DFT results

Q: What does HSEsol give for h-HoMnO3 (remark: 4f moments left out)?
A: The local spin moment on Mn is 3.20 Bohr magnetons.
Measurements on HoMnO3 (P63cm) find an ordered moment of 3.5 μB (hexagonal, for Mn, 4.2 K).

Task: estimate the revPBE+D3 result for C14 ScMn2.
Answer: local spin moment on Mn 1.41 Bohr magnetons

Task: estimate the PBEsol with its own U and V result for alpha-MnS in Fm-3m (at the r²SCAN equilibrium geometry).
Answer: local spin moment on Mn 4.45 Bohr magnetons
In the lab, MnS (Fm-3m) shows an ordered moment of 5 μB (α, for Mn, low temperature, neutron diffraction).

Q: What does vdW-DF-cx give for MnB4 in P2_1/c?
A: The local spin moment on Mn is 0.00 Bohr magnetons.

Q: What does OFR2 give for B20 MnSi in P2_13?
A: The local spin moment on Mn is 1.02 Bohr magnetons.
When it is measured, the ordered moment is 0.4 μB (cubic B20, for Mn, helimagnetic ordered state).

Task: estimate the BLYP result for MnPS3 in C2/m (remark: it relaxed far from the starting structure).
Answer: local spin moment on Mn 4.24 Bohr magnetons
Measurements on MnPS3 (C2/m) find an ordered moment of 4.43 μB (monoclinic layered, antiferromagnetic, for Mn, neutron powder diffraction).

Q: What does BLYP give for Cs2KMnF6 in Fm-3m?
A: The local spin moment on Mn is 3.18 Bohr magnetons.

Q: What does optB88-vdW give for Mn2O3 in Pbca?
A: The local spin moment on Mn is 3.24 Bohr magnetons.
In the lab, it shows an ordered moment of 4.2 μB (for Mn, 2 K, neutron powder diffraction).